DFT results

BaCdCu2Zn in I-4m2 by BEEF-vdW -> density of states within about 0.2 eV of the Fermi level 0.476 states/eV per atom
Co2Ge2NiPt in Pmm2 by rev-vdW-DF2 -> net moment 0.22 μB per atom
CoSi in Pnma by r2SCAN+SOC -> volume 11.4 Å³ per atom
BaGe2YZn2 in P-3m1 by DFT (PBEsol) -> lowest optical phonon at the zone centre (negative if imaginary) 57.56 cm⁻¹, resistivity from phonons at 300 K (in the basal plane) 50.38 μΩ cm, resistivity from phonons at 300 K (along c) 190.5 μΩ cm, electron-phonon coupling constant λ 0.639, electrons' mean free path at 300 K 2.858 nm
Ge2S5TeZr in Cm by r2SCAN+rVV10 -> hole mass (harmonic mean over directions) 1.141 m_e, highest zone-centre vibration of the computed cell 372.2 cm⁻¹, energy of mixing from Ge3S5Te and Zr3S5Te in the P31m structure 51.65 meV/atom
Ca2LaNiSr in P4/mmm, -1.5% isotropic strain within the (100) plane by r2SCAN meta-GGA -> lowest optical phonon at the zone centre (negative if imaginary) 50.93 cm⁻¹
CsLiS2Zn in I-4m2 by DFT-LDA -> energy of formation -1.35 eV per atom
GaNa3O8P2 in C2/m by r2SCAN meta-GGA -> lowest optical phonon at the zone centre (negative if imaginary) 75.58 cm⁻¹, mean electronic relative permittivity 2.625, long-wavelength refractive index (mean over directions) 1.620
Cd3Mg2SSe4 in R3m, +0.75% isotropic strain within the (0001) plane by r2SCAN meta-GGA (remark: without LO-TO splitting) -> top optical phonon 327 cm⁻¹
O4PtSrZn in P2/m by r2SCAN meta-GGA (remark: doubtful) -> hole mass (harmonic mean over directions) 1.128 m_e
Ag2Lu2O5Se2Sr3 in I4/mmm by r2SCAN meta-GGA -> energy of formation -2.58 eV per atom
SrV2O6 in C2/m, +1.6% biaxial strain in the (010) plane by CHGNet 0.3.0+D3(BJ) (machine-learned potential) -> volume 13.5 Å³ per atom [experimental value: unstrained SrV2O6 (Pnma): volume = 12.49 Å³/atom (diffraction)]
Al2AsGa2Sb3 in P3m1 by HSE06 hybrid DFT (remark: without LO-TO splitting) -> top optical phonon 338 cm⁻¹
InV3 in Pm-3n by r2SCAN meta-GGA -> lowest optical phonon at the zone centre (negative if imaginary) 74.01 cm⁻¹
BaZnO2 in P3121, -3% uniaxial strain along [1-100], other dimensions held by HSE06 hybrid DFT -> lowest optical phonon at the zone centre (negative if imaginary) 72.78 cm⁻¹
NaRhSe2 in R-3m by HISS -> elastic constant C13 34.62 GPa, elastic constant C33 75.27 GPa, elastic constant C44 24.42 GPa, Poisson's ratio (Hill average) 0.272, longitudinal speed of sound in a polycrystal 4.303 km/s, transverse speed of sound in a polycrystal 2.409 km/s
CsLi2RbTe2 in P4mm by DFT (PBEsol) (remark: without LO-TO splitting) -> top optical phonon 315 cm⁻¹
SrScAgS3 in Cmcm, on the lattice of SrScAgSe3 by DFT (PBEsol) -> calculated band gap 1.35 eV
GaPt8 in I4/mmm by PET-OMat-S (machine-learned potential) -> bulk modulus 228 GPa
B4Sc3 in Immm by DFT (PBEsol) -> energy of formation -0.70 eV per atom
AlNbPt in F-43m by PET-MAD-S 1.6 (machine-learned potential) -> shear modulus (Hill average) 64.98 GPa, Young's modulus (Hill average) 172.0 GPa, elastic constant C11 233.0 GPa, elastic constant C12 127.1 GPa, elastic constant C44 74.50 GPa, Poisson's ratio (Hill average) 0.324
HfO12Sn3Zn4 in P-1 by DFT (PBEsol) -> calculated band gap 1.80 eV
3C-SiC in F-43m by HSEsol -> calculated band gap 2.17 eV [experimental value: band gap = 2.4 eV (cubic 3C zincblende)]
AsNi4PSi2Y2 in Amm2 by HSE06 hybrid DFT -> density of states within about 0.4 eV of the Fermi level 0.315 states/eV per atom, highest zone-centre vibration of the computed cell 384.6 cm⁻¹
O3Sr in Aea2 by DFT-LDA (remark: doubtful: it relaxed to a cell whose proportions differ from the given one's by over 8%) -> volume 13.3 Å³ per atom
zinc-blende AlP in F-43m, +1% uniaxial strain along [110] by DD-r2SCANH -> calculated smallest direct gap 4.463 eV [experimental value: unstrained AlP (F-43m): smallest direct gap = 3.62 eV (experimental value from Madelung's handbook)]
BrClCs2F4 in P2/m by DFT-LDA -> volume 23.6 Å³ per atom
N2NbTa in P-6 by DFT (PBEsol) -> energy of formation -1.34 eV per atom
AlAsSZn in R3m by r2SCAN meta-GGA -> calculated smallest direct gap 1.814 eV
Nb4Ru in Fmmm by r2SCAN meta-GGA -> density 9.178 g/cm³, mean distance to the nearest neighbour 2.727 Å, lattice constant a 3.281 Å, lattice constant b 4.674 Å, lattice constant c 22.31 Å, mean distance from the Ru site to its 12 nearest neighbours 2.876 Å
NbO6SnTa in Cm, -0.5% isotropic strain within the (001) plane by r2SCAN meta-GGA (remark: without LO-TO splitting) -> top optical phonon 854 cm⁻¹
D019 Ir3Mo by OFR2 -> volume 14.3 Å³ per atom [experimental value: volume = 14.29 Å³/atom (diffraction)]